DFT results

Formula & Space group & Functional & Remark & Cell volume per atom [Å³ per atom] & measured \\
\hline
K2NiO2 & I4/mmm & PBEsol & - & 19.4 & volume 20.06 Å³/atom (diffraction) \\
Fe$_{2}$Si$_{3}$Ge$_{5}$As$_{3}$P$_{5}$ & P1 & r2SCAN & - & 17.5 & - \\
Ag$_{5}$Au$_{6}$Ge & Immm & PET-OMat-S (machine-learned potential) & - & 17.9 & - \\
WMoNbC3 & Pm & MS-B86bl & - & 10.7 & - \\
Al$_{2}$Pt$_{3}$Ca & P6/mmm & vdW-DF2 & - & 19.3 & - \\
Bi3Sb2S & C2/m & SOGGA & - & 28.5 & - \\
Cs3 O4 Ta1 & No. 121 & MACE-MPA-0 (machine-learned potential) & - & 28.1 & - \\
AuCoTi$_{2}$ & P2$_{1}$/m & r2SCAN & - & 15.2 & - \\
LuYLa$_{2}$O$_{6}$ & R3 & WC & - & 15.5 & - \\
MgZnCd4S2Se4 & Cm & PBEsol & - & 25.6 & - \\
PtCs$_{4}$O$_{4}$ & C2/m & MACE-MPA-0 (machine-learned potential) & - & 26.1 & - \\
PbZrCu$_{2}$Au$_{4}$Te$_{8}$ & Amm2 & r2SCAN & - & 30.8 & - \\
Nb$_{2}$Ta$_{3}$TiGe$_{3}$ & R3 & PBEsol & - & 17.6 & - \\
Cs2LiDyBr6 & P4/mmm & PBEsol & - & 33.0 & - \\
PuIr2Si2 & P4/nmm & MACE-MPA-0 (machine-learned potential) & not the ground state & 17.1 & - \\
Pb$_{5}$Co$_{11}$ & Pm$\bar{3}$m & SevenNet-0 (machine-learned potential) & - & 14.8 & - \\